SnZnCa (P6$_3$mc) (under 1.5 GPa) was studied in PBEsol, where its V/N equals 22.2 Å³/atom. In experiments on SnZnCa (P63mc) at ambient pressure, the volume is 23.86 Å³/atom (diffraction). ZnBa$_4$ (I4/mmm) was studied in PBEsol, where its formation energy from the elements equals -0.05 eV per atom. Within SG4, L12 lanthanum tristannide is found to have a ⟨v$_F$⟩ of 6.388 10⁵ m/s. ordered InP$_{0.4}$As$_{0.6}$ (I$\bar{4}$m2) was studied in GFN1-xTB (tight binding), where its lowest optical phonon frequency at Γ (imaginary shown as negative) equals 12.98 cm-1. PtCd3 (C2/m) was studied in MACE-MPA-0 (machine-learned potential), where its V/N equals 19.4 Å³/atom. Within HSE06, rutile tin dioxide (P4$_2$/mnm) ((100) plane strained biaxially by +1.5%, remaining dimensions unchanged) is found to have a calculated smallest direct gap of 2.417 eV. As measured, unstrained SnO2 (P42/mnm) has a band gap of 3.5 eV (approximate). Within PBEsol, Ni$_4$Mn$_3$Co (P4/mmm) (uniaxial [110] strain of +1.6%) (remark: not the ground state) is found to have a ⟨ε$_⊥$⟩ of -0.548 %. Within PBEsol, ordered AlP$_{0.25}$Sb$_{0.75}$ (I$\bar{4}$2m) (cell parameters taken from Al$_4$AsSb$_3$) is found to have a lowest optical phonon frequency at Γ (imaginary shown as negative) of 74.08 cm-1. Within PET-OMat-S (machine-learned potential), Nb7Ir (I4/mmm) is found to have a formation energy from the elements of -0.21 eV per atom. Sc4As3Se (Cmmm) was studied in r²SCAN+rVV10 (remark: doubtful: it includes the strain energy of another functional's geometry), where its formation energy from the elements equals -1.73 eV per atom. Sc2ZrTiAg8 (I4/mmm) was studied in HSE06, where its formation energy from the elements equals -0.17 eV per atom. GaB$_2$As$_2$Sb (I$\bar{4}$m2) was studied in PBEsol, where its elastic constant C$_{44}$ equals 85.49 GPa, its Hill-averaged Poisson ratio equals 0.204, its Vickers hardness H$_V$ from an empirical formula equals 10.95 GPa, its isotropic aggregate V$_P$ equals 5.901 km/s, its shear sound speed (polycrystalline) equals 3.598 km/s and its Debye temperature (elastic) equals 452.1 K.